DFT results

crystal & space group & system & functional & remark & result & expt. \\
\hline
Cs8Zn8Mo12O47(O2) & P1 & - & r2SCAN meta-GGA & - & self-trapping energy E_ST of a hole 1.23 eV; depth of the in-gap state of the self-trapped hole 2.41 eV & - \\
AsNaPtS2 & Cmc2_1, No. 36 & - & rev-vdW-DF2 & - & calculated minimum direct band gap 0.86 eV & - \\
SnGe8 & P-3 & - & r²SCAN+rVV10 & - & compression modulus 69 GPa & - \\
La8Li2O25Si6 & P3, No. 143 & - & r2SCAN meta-GGA & - & volumetric mass density 4.96 g/cc; formation energy with respect to competing phases 29 meV per atom; cohesive energy per atom 6.68 eV atom⁻¹ & - \\
NaO3Pa & R3c, No. 161 & - & r²SCAN+rVV10 & - & modulus of elasticity in shear 54 GPa; modulus of elasticity 139 GPa & - \\
Ca3Al2O6 & I4/mmm & N on O's site & r²SCAN, against HSE06's band edges & - & donor transition level below the conduction band minimum 3.80 eV; depth of the deepest energy level introduced by nitrogen 2.06 eV; E_A − E_V 2.06 eV & - \\
CrMo7O48Ta16 & P1, No. 1 & - & r²SCAN+U & the magnetic order is undecided & largest atomic magnetic moment 3.00 μB; magnetization 0.03 T; ferromagnetic stabilization energy relative to the lowest competing magnetic order -11 meV per magnetic atom & - \\
RhRuY2 & Fm-3m, No. 225 & (211) slab & r2SCAN meta-GGA & - & electron work function 3.22 eV & - \\
ClIn7MoP15Sn4Zn4 & P1, No. 1 & (010) slab & r2SCAN meta-GGA & - & surface energy γ 0.62 J m-2 & - \\
O8PTaY2 & I-4m2, No. 119 & - & r2SCAN meta-GGA & - & magnetic moment 0.00 Bohr magnetons per atom & - \\
Cu3Gd11O24SrTh & P1, No. 1 & (011) slab & r2SCAN meta-GGA & may be polar & surface energy γ 1.11 J m-2 & - \\
InS6Y3 & Ia-3, No. 206 & - & r2SCAN meta-GGA & - & volumetric mass density 3.81 g/cc; formation energy with respect to competing phases 38 meV per atom; cohesive energy per atom 5.21 eV atom⁻¹ & - \\
MnAl2O5 & C2/c & - & r2SCAN meta-GGA & - & cell volume per atom 9.0 Å³ per atom & - \\
FFeO47Si23 & P1, No. 1 & - & r2SCAN meta-GGA & - & compression modulus 36 GPa & - \\
AsB7O12 & P2_13, No. 198 & - & r2SCAN meta-GGA & - & magnetic moment 0.00 Bohr magnetons per atom & - \\
YSn4Te2 & P-3m1 & (0001) surface & GGA-PBEsol & - & surface energy γ 0.03 J m-2 & - \\
AlPt2Sr2 & Ibam, No. 72 & - & r2SCAN meta-GGA & - & volumetric mass density 7.38 g/cc; cohesive energy per atom 4.56 eV atom⁻¹; electronic density of states at the Fermi level N(E_F) 0.296 per eV per atom & - \\
Hg2Nb2O7 pyrochlore & - & - & r2SCAN meta-GGA & - & magnetic moment 0.00 Bohr magnetons per atom & - \\
B2Ba2CaN4 & P2_1/c, No. 14 & - & r²SCAN+rVV10 & - & volumetric mass density 4.31 g/cc; formation energy with respect to competing phases 0 meV per atom; cohesive energy per atom 5.59 eV atom⁻¹ & - \\
NaCa3SiS3 & P-42m & - & r2SCAN meta-GGA & - & compression modulus 47 GPa & - \\
Ac2AlP3 & Pnma, No. 62 & - & r2SCAN meta-GGA & - & volumetric mass density 6.17 g/cc; formation energy with respect to competing phases 12 meV per atom; cohesive energy per atom 4.88 eV atom⁻¹ & - \\
Cr2Ti2O7 & Pc & - & r²SCAN+U & - & magnetic moment 0.14 Bohr magnetons per atom & - \\
S8Sc4SrY3 & P2/m, No. 10 & - & r2SCAN meta-GGA & - & volumetric mass density 4.11 g/cc; formation energy with respect to competing phases 50 meV per atom; cohesive energy per atom 5.54 eV atom⁻¹; electronic density of states at the Fermi level N(E_F) 0.48 per eV per atom & - \\
defect chalcopyrite HgGa2S4 & I-4 & - & r2SCAN meta-GGA & - & cell volume per atom 22.9 Å³ per atom & volume = 22.21 Å³/atom (diffraction) \\
NaNpO3 & Pnma, No. 62 & - & r2SCAN meta-GGA & - & degree of flatness of the equilibrium particle shape 1.02; elongation of the crystal's equilibrium form 1 & - \\
Br14H8N2S20ThW6 & P-1, No. 2 & (-111) slab & r²SCAN+rVV10 & about 0.7 eV more on a face of like energy & electron affinity (semilocal DFT) 3.08 eV; ionization energy (IE) calculated with a semilocal XC functional 5.43 eV & - \\
CaGa2Rh2 & I4/mmm, No. 139 & - & r2SCAN meta-GGA & - & compression modulus 100 GPa & - \\
AsLaS & Pnma, No. 62 & temperature: 300 & r²SCAN+rVV10 & - & phonon thermal conductivity κ_ph in the direction where it is highest, from the Boltzmann equation with r2SCAN at room temperature 6.41 W/(m·K); lattice contribution to the thermal conductivity at room temperature (directional average, single isotope per element, r2SCAN + BTE) 5.16 W/(m·K); four-phonon contribution to the total scattering rate of heat-carrying phonons at room temperature (BTE, r2SCAN) 4.9 %; mean free path above which phonons carry half of the heat at room temperature (Boltzmann transport, r²SCAN) 27.2 nm; lattice contribution to the thermal conductivity along a at room temperature (Boltzmann transport, r2SCAN functional) 5.59 W/(m·K); BTE-calculated b-direction phonon thermal conductivity κ_ph at room temperature in r2SCAN 6.41 W/(m·K) & - \\
Gd3N11Si6 & P4bm, No. 100 & - & r²SCAN+U ΔSCF, scaled to measurement & - & est. first 4f-to-5d transition energy of Ce(III) in absorption 2.47 eV & - \\
C8O15S & R3, No. 146 & (10-11) slab & r²SCAN+rVV10 & - & surface energy γ 0.09 J m-2 & - \\
hexagonal SrNiO3 & P63/mmc & - & r²SCAN+rVV10 & - & formation energy per atom -2.00 eV atom⁻¹ & - \\
V6CN & P-1 & - & r2SCAN meta-GGA & - & modulus of elasticity in shear 110 GPa; modulus of elasticity 284 GPa & - \\